First-principles data

1. Ga4Al4Te3SeS4 (space group P3m1), -1.5% uniaxial strain along [11-20]: PBEsol0 computed smallest direct gap 2.193 eV
2. triclinic Zn4Si3GeO12 (space group P-1), external pressure of 7.5 GPa: HSE06 computed smallest direct gap 5.652 eV
3. LaFeO3 (space group Imma): PBEsol computed smallest direct gap 0.408 eV
4. cubic ZrRuFeSn (space group F-43m), fixed ZrRuFeGe cell: HSE06 computed smallest direct gap 1.317 eV, largest spin moment on one atom 0.000 μB
5. orthorhombic Ag2HgGeS2Se2 (space group Fmm2): HSE06 computed smallest direct gap 0.820 eV
6. tetragonal GeZr3O8 (space group P-4m2): PBEsol computed smallest direct gap 1.090 eV
7. cubic PbF4 (space group I-43m), external pressure of 2 GPa: M11 computed smallest direct gap 6.590 eV
8. tetragonal Ag2MgSiO4 (space group I-4), external pressure of 2 GPa: SCAN computed smallest direct gap 1.455 eV
9. tetragonal YMgAsO (space group P4/nmm): HSE06 computed smallest direct gap 1.896 eV, hole mass (harmonic mean over directions) 0.450 m_e
10. tetragonal Cs2InBr5 (space group P4/mmm), fixed Cs2InCl5 cell: HSE06 computed smallest direct gap 2.900 eV
11. LiYRhSb (space group F-43m): HSE06 computed smallest direct gap 1.337 eV, hole mass (harmonic mean over directions) 0.240 m_e
12. monoclinic C5H3Cl2HgI2N (space group C2/c): r2SCAN+D3(BJ)+SOC computed smallest direct gap 2.722 eV
13. SAsF3 (space group Pnma): vdW-DF-cx computed smallest direct gap 2.733 eV
14. triclinic C18H4I4N4S4 (space group P-1), external pressure of 4 GPa: M06-HF computed smallest direct gap 6.815 eV
15. tetragonal Sn2TiO4 (space group P42/mbc), +3% [110] uniaxial strain, lateral dimensions fixed: r2SCAN computed smallest direct gap 1.367 eV [observed: Sn2TiO4 (P42/mbc): optical gap 1.5 eV (roughly, the onset of the photovoltage, at an unstated temperature, by surface photovoltage spectroscopy, on a powder)]
16. cubic BiF3: GW (G0W0@PBE) computed smallest direct gap 5.814 eV
17. NiAs-type MgTe: AM05 computed smallest direct gap 1.907 eV [observed: MgTe (F-43m): band gap 3.67 eV (2 K)]
18. higher manganese silicide Mn4Si7, +1.6% [001] uniaxial strain, lateral dimensions fixed: LAK computed smallest direct gap 1.057 eV [observed: Mn4Si7 (P-4c2): smallest direct gap 0.9 eV (film, optical absorption)]
19. tetragonal Na2MgSiS4 (space group I-42m): DSH computed smallest direct gap 5.255 eV
20. orthorhombic In3Ga2P2As3 (space group Imm2), under biaxial strain of -3.6% in the (010) plane: HSE06 computed smallest direct gap 1.010 eV, energy relative to the unstrained cell 30.27 meV/atom, mean in-plane stress, positive in tension -5.327 GPa
21. tetragonal ZnTe (space group P42/mnm), [110], [001] shear strain component = +3%: WC computed smallest direct gap 1.098 eV [observed: unstrained ZnTe (F-43m): band gap 2.3 eV (300 K)]
22. monoclinic NaTiSe4 (space group P21/c), under biaxial strain of +2% in the (010) plane: DSH computed smallest direct gap 2.126 eV
23. chalcopyrite ZnSnP2, (110) biaxial strain, ε_∥ = +3%, ε_⊥ = 0: LAK computed smallest direct gap 1.278 eV [observed: unstrained ZnSnP2 (chalcopyrite, I-42d): band gap 1.6 eV (direct, approximate value)]
24. Li2Lu2Pd2SiGe (space group R3m): HSE06 computed smallest direct gap 1.156 eV, hole mass (harmonic mean over directions) 0.190 m_e
25. monoclinic LuI3O9 (space group P21/c): HSE06 computed smallest direct gap 5.427 eV
26. tetragonal MgB2Se4 (space group I4/m): TASK computed smallest direct gap 2.520 eV
27. Cd2Hg2ZnSe5 (space group I-4m2): SCAN (remark: doubtful: the gap is so narrow that the bands may be crossed or inverted) computed smallest direct gap 0.120 eV
28. monoclinic CsUO3Br (space group P21/m), +3% [010] uniaxial strain, lateral dimensions fixed: r2SCAN+D4 computed smallest direct gap 2.080 eV
29. trigonal GeBi2Sb2Te7 (space group P-3m1): rVV10 computed smallest direct gap 0.270 eV
30. gahnite (ZnAl2O4): QSGW computed smallest direct gap 7.994 eV
31. La2BiSbO6 (space group R3), on the lattice of Y2BiSbO6: PBEsol computed smallest direct gap 2.909 eV
32. tetragonal BaLuTe2Br (space group P4/mmm): LDA computed smallest direct gap 0.989 eV